Calculated properties

Hf1 Se8 Sn3 (P-3m1) by rVV10 -> volume 26.9 Å³/atom
Se1 Zr2 (Cmcm) by PET-MAD-S 1.6 (machine-learned potential) -> volume 22.1 Å³/atom [expt.: Se1 Zr2 (Pnnm): volume = 19.91 Å³/atom (diffraction)]
Ag2HgPbSe2Te2 (Fmm2) by PET-OMAD-S (machine-learned potential) -> volume 30.9 Å³/atom
Al1 La3 O1 (Pm-3m) by r2SCAN-L -> volume 25.5 Å³/atom
RbNaZnSe2 (I-4m2) by r2SCAN -> volume 27.0 Å³/atom
Cd1 Mg1 S2 (Pmn2$_1$) by vdW-DF3-opt1 -> volume 23.7 Å³/atom
Au1 La1 Se2 (Pnnm), -4.5% (010) biaxial strain by WC -> volume 26.3 Å³/atom
I4 Mn1 Rb2 (I4/mmm), -0.75% (001) biaxial strain by MACE-MPA-0 (machine-learned potential) -> volume 44.6 Å³/atom
Cl2 Cs2 F4 Pt1 (I4/mmm), under uniaxial strain of +2% in the [001] direction by WC -> volume 21.3 Å³/atom
C3 F1 La2 Na1 O9 (P-6m2) by r2SCAN+D3(BJ) -> volume 12.1 Å³/atom
Mg1 Pd5 (Cmmm), +1.2% (001) biaxial strain by r2SCAN -> volume 15.2 Å³/atom
Heusler MnPd$_2$In, at a pressure of 10 GPa by TPSS -> volume 15.1 Å³/atom